DFT results

We ran DFT-r2SCAN on chalcopyrite zinc tin diphosphide and found that its volume is 22.6 Å³/atom.
When Ga1 O3 Si1 [P-31m] is calculated with DFT-r2SCAN, the volume is 11.4 Å³/atom.
When Na1 Ni1 O4 Sb1 [Imma] is calculated with DFT-r2SCAN, the volume is 12.3 Å³/atom.
When Ge1 S4 Zn2 [I-42m] is calculated with DFT-r2SCAN, the volume is 21.2 Å³/atom.
When BaCuSF [P4/nmm] is calculated with r²SCAN+rVV10, the volume is 18.7 Å³/atom.
When As4 Cd1 Ga4 S1 [R3m] is calculated with r²SCAN+rVV10, the volume is 22.9 Å³/atom.
We ran DFT-r2SCAN on Ca2Hg [Pnma] and found that its volume is 31.2 Å³/atom.
When Ba1 Nb2 O6 Ta2 [P4/mmm] is calculated with DFT-r2SCAN, the volume is 13.0 Å³/atom.
We ran DFT-r2SCAN on O7 Pb2 Y2 [Fd-3m] and found that its volume is 13.8 Å³/atom.
When ε-Hf3N2 is calculated with DFT-r2SCAN, the volume is 13.9 Å³/atom.
When Pt1 Sn3 Sr3 [C2/m] is calculated with DFT-r2SCAN, the volume is 30.3 Å³/atom.
When CaO (calcia) is calculated with DFT-r2SCAN, the volume is 13.8 Å³/atom. In experiments on it, the volume is 13.97 Å³/atom (293 K, diffraction).
When LuNiSn [Pnma] is calculated with DFT-r2SCAN, the volume is 19.2 Å³/atom.
When Cu1 Mn1 Zr4 [P4/mmm] is calculated with DFT-r2SCAN, the volume is 19.9 Å³/atom.
We ran DFT-r2SCAN on Cu3 Sn1 [P6_3/mmc] and found that its volume is 14.0 Å³/atom. In experiments on Cu3 Sn1 (Cmcm), the volume is 14.27 Å³/atom (293 K, diffraction).
When MgZnS2 [Pna21] is calculated with DFT-r2SCAN, the volume is 21.1 Å³/atom.
We ran DFT-r2SCAN on C1 Ti1 Zr1 [C2/m] and found that its volume is 15.2 Å³/atom.
When Mo2 Si1 [I4/mcm] is calculated with DFT-r2SCAN, the volume is 14.4 Å³/atom.
We ran DFT-r2SCAN on ZrCuGeAs [P4/nmm] and found that its volume is 16.6 Å³/atom.
When Sc3AlO6 [R3] is calculated with DFT-r2SCAN, the volume is 10.8 Å³/atom.
When ZrTi2O [Cmmm] is calculated with DFT-r2SCAN, the volume is 14.8 Å³/atom.
When Be2 Ge2 P3 Sb1 [C2] is calculated with DFT-r2SCAN, the volume is 19.3 Å³/atom.
When ordered ScTe0.5S0.5 [R3m] is calculated with DFT-r2SCAN, the volume is 21.1 Å³/atom.
When C1 Nb2 P1 [P6_3/mmc] is calculated with DFT-r2SCAN, the volume is 13.7 Å³/atom.